DFT results

According to HSEsol, scheelite-type CaZnF4 has a calculated smallest direct band-gap energy E_g,dir of 7.70 eV, a theoretical density of 4.04 g/cm^3 and an energy relative to the most stable decomposition products of 13 meV/atom.

According to r2SCAN meta-GGA, a dilute Cd solute in Zr6C5 (C2/m) has an E_sol(Cd_C) of 4.07 eV, a solution energy of Cd on the C site at saturation of 4.37 eV and a relaxation volume of Cd on the C site of 17.5 Å3.

According to a hybrid's calculation of manganese's light (HSE06 ΔSCF on r2SCAN+U's structure, scaled to measurement), Mg(IO3)2 (No. 4) has a Mn²⁺ emission energy of 1.831 eV.

At the the study of a defect (r2SCAN+rVV10, against HSE06's band edges) level, interstitial K in Sc2TeS2 (Immm) shows a defect formation energy at mid-gap under the most favorable growth conditions of 0.40 eV and a ΔE_f of the interstitial (E_F at mid-gap, μ of the pure element) of -1.67 eV.

According to DD-RSH-CAM with spin-orbit coupling, CdZn3Te4 (No. 215) has a calculated band gap of 2.2 eV.

At the the study of adsorption in HSE06+D4 (starting from r2SCAN+rVV10's structures) level, the (10-1) surface of alpha-BiBr (No. 12) shows a HSE06-D4 adsorption energy of CO of -0.17 eV.

According to r2SCAN+rVV10, Cs5Hg19 (No. 87) has a V/N of 32 Å³ per atom. Experiment gives Cs5Hg19 (I4/m) a volume of 31.39 Å³/atom (diffraction).

According to r2SCAN meta-GGA, the (100) surface of La3SnC (No. 221) has an E_surf of 0.8 J/m2.

According to r2SCAN meta-GGA, MgZrN2 (No. 141) (remark: no self-trapped carrier was found) has an E_ST (electron) of 0.00 eV and an energy gain from electron self-localization on a metal or metalloid atom of 0.00 eV.

According to derived from HSE06, and from the study of self-trapping (r2SCAN, with the carrier's self-interaction removed), with any spin-orbit correction, cubic Y2O3 (No. 206) has a calculated energy gap, corrected for any spin-orbit coupling, minus the depth of the self-trapped electron state below the CBM of 4.03 eV.

At the HSE06 hybrid DFT level, CaZnSe2 (No. 31) shows a calculated band gap of 2.6 eV.

According to r2SCAN+U, Rb16CoFe15F48 (No. 69) has a V/N of 15 Å³ per atom.